Calculated properties

PBEsol, at 300 K with vibrations, on the crystal relaxed again in that run on AuGa2 (Fm-3m) finished: cell volume per atom = 19.0 Å3/atom [measured: volume 18.57 Å³/atom (diffraction)]